Calculated properties

With PET-OMat-S (machine-learned potential), we obtain for MgCdZn$_3$S$_5$ (R3m) an average volume per atom of 21.9 A^3/atom.
With r²SCAN, we obtain for ZrCuSiAs (P4/nmm) an average volume per atom of 16.2 A^3/atom.
Calculations on ordered Cd$_{0.5}$Zn$_{0.5}$O (Cmmm) with MACE-MPA-0 (machine-learned potential) yield an average volume per atom of 15.3 A^3/atom.
With PET-MAD-S 1.6 (machine-learned potential), we obtain for Ti$_2$MoSi$_6$ (C222) an average volume per atom of 13.6 A^3/atom.
Calculations on Bi7Si (Pm-3m) with r²SCAN yield an average volume per atom of 32.5 A^3/atom.
With r²SCAN, we obtain for ordered Zr$_{0.25}$Ti$_{0.75}$O$_2$ (Immm) an average volume per atom of 11.1 A^3/atom.
As measured, SiO2 (P3221) has a volume of 12.54 Å³/atom (diffraction). With Vashishta (force field), we obtain for SiO$_2$ (Pna2$_1$) an average volume per atom of 14.1 A^3/atom.
With GGA-PBEsol, we obtain for Al$_3$In$_3$Ga$_2$P$_2$As$_6$ (Pm) an average volume per atom of 24.0 A^3/atom.
Calculations on ordered CoGe$_{0.4}$Si$_{0.6}$ (C2/m) with GGA-PBEsol yield an average volume per atom of 11.1 A^3/atom.
Calculations on InAuSn$_8$ (C222) with DFT-LDA yield an average volume per atom of 25.6 A^3/atom.
Calculations on TiPd$_2$Zn (P4/mmm) with GGA-PBEsol yield an average volume per atom of 14.6 A^3/atom.
Calculations on CoPt$_2$Ni$_3$ (C2/m) with PET-OMat-S (machine-learned potential) yield an average volume per atom of 12.7 A^3/atom.
In the lab, Ce (P63/mmc) shows a volume of 34.38 Å³/atom (diffraction). Calculations on Ce (Fm$\bar{3}$m) with r2SCAN+SOC yield an average volume per atom of 25.4 A^3/atom.
Calculations on ordered Al$_{0.75}$Ga$_{0.25}$Sb (P$\bar{4}$3m) with PET-OMat-S (machine-learned potential) yield an average volume per atom of 30.2 A^3/atom.
With EAM (force field), we obtain for Co$_{10}$AgPd$_3$ (Pm) an average volume per atom of 12.6 A^3/atom.
With MACE-MPA-0 (machine-learned potential), we obtain for RuCoGa$_2$ (P4/mmm) an average volume per atom of 13.1 A^3/atom.
Calculations on ordered Ge$_{0.75}$Si$_{0.25}$O$_2$ (C2/m) with MACE-MPA-0+D3(BJ) (machine-learned potential) yield an average volume per atom of 9.1 A^3/atom.
Calculations on Cd2InGa3S8 (C2) with PET-MAD-S 1.6 (machine-learned potential) yield an average volume per atom of 23.8 A^3/atom.
With rigid-ion Morse (force field), we obtain for Mg2ZnO3 (C2/m) an average volume per atom of 9.4 A^3/atom.
With GFN1-xTB (tight binding), we obtain for Sn$_2$PbGeSi$_8$ (Cm) an average volume per atom of 25.1 A^3/atom.
With PET-MAD-S 1.6 (machine-learned potential), we obtain for ordered Sn$_{0.125}$Si$_{0.875}$ (Cmm2) an average volume per atom of 23.0 A^3/atom.
Experiment gives Sb2Te3 (R-3m) a volume of 31.24 Å³/atom (diffraction). Calculations on rhombohedral Sb$_2$Te$_3$ with r2SCAN+D4 yield an average volume per atom of 33.1 A^3/atom.
With GGA-PBEsol, we obtain for ZnSiN$_2$ (P3m1) an average volume per atom of 10.5 A^3/atom.
With MACE-MPA-0 (machine-learned potential), we obtain for Tl$_2$VCS (P$\bar{6}$m2) an average volume per atom of 20.3 A^3/atom.
Calculations on Al$_2$TaNbO$_8$ (Cm) with SevenNet-l3i5 (machine-learned potential) yield an average volume per atom of 12.4 A^3/atom.
In experiments on Ni3Fe (Pm-3m), the volume is 11.14 Å³/atom (diffraction). Calculations on awaruite (Ni$_3$Fe) with SevenNet-l3i5 (machine-learned potential) yield an average volume per atom of 11.1 A^3/atom.
With GGA-PBEsol, we obtain for ordered KBr$_{0.5}$Cl$_{0.5}$ (P4/mmm) an average volume per atom of 32.9 A^3/atom.
With GGA-PBEsol, we obtain for BaAg2HfO4 (C2/m) an average volume per atom of 17.6 A^3/atom.
Calculations on CdZnSnO$_4$ (Pmc2$_1$) with GGA-PBE yield an average volume per atom of 13.3 A^3/atom.
Measurements on Zr (P63/mmc) find a volume of 23.28 Å³/atom (diffraction). With PET-OMAD-S (machine-learned potential), we obtain for alpha-Zr an average volume per atom of 22.5 A^3/atom.
As measured, MgTiO3 (R-3) has a volume of 10.25 Å³/atom (diffraction). With PBE+U, we obtain for LiNbO3-type MgTiO$_3$ an average volume per atom of 10.7 A^3/atom.
With PET-OMat-S (machine-learned potential), we obtain for VRuSi (F$\bar{4}$3m) an average volume per atom of 15.5 A^3/atom.